First-principles data

When tetragonal La₅Pd₂Sn (I4/mcm) is calculated with DFT-r2SCAN, the mean atomic volume is 29.9 Å^3/atom.
We ran DFT-r2SCAN on cubic Ti₃V₃N (Fd3̄m) and found that its mean atomic volume is 13.3 Å^3/atom.
We ran r²SCAN+rVV10 on monoclinic C₁₄H₁₉BO₄ (P2₁) and found that its mean atomic volume is 8.8 Å^3/atom.
We ran DFT-r2SCAN on rhombohedral Na₃LiFeH₆ (R3̄m) and found that its mean atomic volume is 11.6 Å^3/atom.
We ran DFT-r2SCAN on orthorhombic Pd₃Ag₁₃ (Amm2) and found that its mean atomic volume is 16.8 Å^3/atom.
When hexagonal Sc₆MnIn₂ (P6̄2m) is calculated with DFT-r2SCAN, the mean atomic volume is 22.9 Å^3/atom.
We ran DFT-r2SCAN on La5Pd2Au2 (Cmce) and found that its mean atomic volume is 28.0 Å^3/atom.
We ran DFT-r2SCAN on WRu3 (Imm2) and found that its mean atomic volume is 14.1 Å^3/atom.
We ran DFT-r2SCAN on trigonal Cs₃NaNp₂O₉ (P3̄m1) and found that its mean atomic volume is 17.6 Å^3/atom.
We ran DFT-r2SCAN on orthorhombic Ag₃Ga (Pmmn) and found that its mean atomic volume is 16.9 Å^3/atom.
We ran DFT-r2SCAN on Mg5AlSn4 (P4/mmm) and found that its mean atomic volume is 22.5 Å^3/atom.
We ran DFT-r2SCAN on cubic MgZr₇ (Fm3̄m) and found that its mean atomic volume is 23.1 Å^3/atom.
We ran DFT-r2SCAN on trigonal Rb₂LiFeH₆ (P3̄m1) and found that its mean atomic volume is 14.3 Å^3/atom.
We ran r²SCAN+rVV10 on triclinic AgSe₆I₂ (P1̄) and found that its mean atomic volume is 28.8 Å^3/atom.
We ran DFT-r2SCAN on monoclinic SrMg₃Cu (P2₁/m) and found that its mean atomic volume is 24.7 Å^3/atom.
When tetragonal HfNi₆Sn (P4/mmm) is calculated with DFT-r2SCAN, the mean atomic volume is 12.6 Å^3/atom.
When monoclinic CsRb₂KSb₂O₅ (Cm) is calculated with DFT-r2SCAN, the mean atomic volume is 24.2 Å^3/atom.
When Fe3(AsO4)2(O2)4 (P1) is calculated with r²SCAN+U, the mean atomic volume is 13.5 Å^3/atom.
We ran r²SCAN+rVV10 on monoclinic Tl₂PbNpCl₈ (P2/m) and found that its mean atomic volume is 31.4 Å^3/atom.
When PtInGe (C2/m) is calculated with DFT-r2SCAN, the mean atomic volume is 19.0 Å^3/atom.
When Co13Ni2 (P-1) is calculated with DFT-r2SCAN, the mean atomic volume is 10.9 Å^3/atom.
When trigonal Na₂MnCrF₇ (P3₁21) is calculated with r²SCAN+U, the mean atomic volume is 13.0 Å^3/atom. Experimentally, it has a volume of 13.13 Å³/atom (diffraction).
When tetragonal Y₂MgIr₄Sn₃ (P4̄m2) is calculated with DFT-r2SCAN, the mean atomic volume is 20.5 Å^3/atom.
We ran r²SCAN+rVV10 on tetragonal Th₅PSe₄ (I4/mmm) and found that its mean atomic volume is 25.8 Å^3/atom.
When monoclinic Mg₂Au₈Sb (C2/m) is calculated with DFT-r2SCAN, the mean atomic volume is 18.2 Å^3/atom.
We ran DFT-r2SCAN on cubic PdHg (P2₁3) and found that its mean atomic volume is 18.1 Å^3/atom. When PdHg (P4/mmm) is measured, the volume is 16.91 Å³/atom (diffraction).
We ran DFT-r2SCAN on monoclinic Sc₃Mg₂Ga₄ (C2/m) and found that its mean atomic volume is 18.9 Å^3/atom.
We ran DFT-r2SCAN on Sc2CoPdGa4 (Amm2) and found that its mean atomic volume is 16.1 Å^3/atom.
When orthorhombic Sr₂ScGaO₅ (Ima2) is calculated with DFT-r2SCAN, the mean atomic volume is 14.2 Å^3/atom.
We ran DFT-r2SCAN on rhombohedral AlRhO₂ (R3̄m) and found that its mean atomic volume is 10.1 Å^3/atom.
We ran DFT-r2SCAN on triclinic ScHf₂Zr₈ (P1̄) and found that its mean atomic volume is 23.4 Å^3/atom.
We ran DFT-r2SCAN on rhombohedral GeNb₂O₆ (R3m) and found that its mean atomic volume is 13.6 Å^3/atom.